DFT results

Experimentally, Al0.25Ga0.25In0.5P (alloy, F-43m) has a band gap of 2.25 eV (disordered alloy, at direct-indirect crossover composition). At the PBEsol level, In2GaAlP4 [R3m] shows a theoretical band gap of 0.82 eV.
In experiments on unstrained MgF2 (P42/mnm), the band gap is 12.0 eV. At the GW (G0W0@PBEsol) level, rutile MgF2 [P42/mnm] (+1% biaxial strain in the (110) plane) shows a theoretical band gap of 11.28 eV.
At the PBEsol level, Au2Pd2SnBi [Cmcm] (on the lattice of Au2Cu2SnBi) shows a density of states within about 0.4 eV of the Fermi level of 0.448 states/eV per atom.
When YPb3 (Pm-3m) is measured, the volume is 28.05 Å³/atom (diffraction). According to PET-MAD-S 1.6 (machine-learned potential), YPb3 [Pm-3m] has a volume of 28.8 Å³/atom.
At the LDA level, RbKCo4Te4 [C2/m] (spins ferromagnetic) (remark: doubtful: it includes the strain energy of another functional's geometry) shows a formation energy of -0.33 eV/atom.
At the rVV10 level, Fe7Co [Pmmm] shows a magnetic moment of 2.21 μB/atom.
When unstrained LaFeO3 (Pnma) is measured, the ordered moment is 4.6 μB (for Fe). At the r2SCAN level, rhombohedral lanthanum orthoferrite (+1% uniaxial strain along [11-20]) shows a largest spin moment on one atom of 3.923 μB and a uniaxial stress, positive in tension of 2.513 GPa.
According to LDA, ordered Na0.5Li0.5RuS3 [C2] (remark: doubtful: it includes the strain energy of another functional's geometry) has a formation energy of -0.64 eV/atom.
At the HSE06 level, Sr3GeO [Pnma] (at 4 GPa) shows a refractive index at 193 nm of 1.319 and an extinction coefficient at 193 nm of 1.361.
According to HSE06, Cu2TiSe2Te [Imm2] (-3% biaxial strain in the (001) plane) has a longest distance from Cu to its first shell of neighbours of 2.645 Å and a strain normal to the (001) plane of 3.895 %.
According to PBEsol, ordered Zr0.5Ti0.5Si [Pmm2] (at 9 GPa) has a density of states within about 0.4 eV of the Fermi level of 0.521 states/eV per atom.
At the r2SCAN level, BaNbP2O8 [P-3m1] (+2.25% shear strain between [0001] and [1-100]) (remark: doubtful: a missing or small moment may come from starting with too little spin, or none) shows a theoretical band gap of 0.00 eV.
According to PBEsol+SOC, In2CoSn [P63/mmc] has a density of states within about 0.2 eV of the Fermi level of 0.744 states/eV per atom, a largest spin moment on one atom of 0.638 μB and a largest orbital moment on one atom, in size of 0.047 μB.
According to SevenNet-l3i5 (machine-learned potential), ReCr5 [Cmmm] has a volume of 12.2 Å³/atom.
At the PBEsol level, YGaBr6 [Fm-3m] (remark: without LO-TO splitting) shows a highest zone-center phonon of 215 cm-1.
According to AM05, CrNi6Al [P4/mmm] (on the lattice of CrNi6Sn) has a theoretical band gap of 0.00 eV.
According to PBEsol, AgCu2Al4 [R-3m] (at 8 GPa) has a density of states within about 0.2 eV of the Fermi level of 0.274 states/eV per atom.
Experimentally, SrMoO3 (cubic perovskite, Pm-3m) has a density of 6.127 g/cm³ (theoretical density). According to PBEsol, orthorhombic perovskite strontium molybdate(IV) [Imma] has a lattice constant a of 5.585 Å, a lattice constant b of 7.899 Å, a lattice constant c of 5.588 Å, a density of 6.239 g/cm³, a mean distance to the nearest neighbour of 2.128 Å and a shortest distance from Mo to its first shell of neighbours of 1.976 Å.
According to r2SCAN, AlAsS2 [P2/c] has a density of states within about 0.2 eV of the Fermi level of 0.157 states/eV per atom.
Experiment gives TaNO (P21/c) at ambient pressure a volume of 10.76 Å³/atom (diffraction). At the r2SCAN+SOC level, β-TaNO (at 20 GPa) shows a volume of 10.0 Å³/atom.
At the PBEsol level, IrRh6In [P4/mmm] (+3% uniaxial strain along [001], other dimensions held) shows a reflectance at 589 nm of 75.99 %, a refractive index at 589 nm of 2.427, an extinction coefficient at 589 nm of 5.355, a refractive index at 193 nm of 0.962 and an extinction coefficient at 193 nm of 1.799.
According to PBEsol, Ni8AgAl3 [P-6m2] has a formation energy of -0.26 eV/atom.
At the MS-PBEl level, Ni5Si [Pmmn] (no spin) (remark: doubtful: it includes the strain energy of another functional's geometry) shows an energy relative to the ferromagnetic start of 8.36 meV per Ni atom.
In experiments on unstrained TiO2 (phase not stated), the band gap is 3.0 eV (bulk). According to SCAN0, ramsdellite titania [Pnma] (-2.4% uniaxial strain along [001]) has a theoretical band gap of 5.21 eV.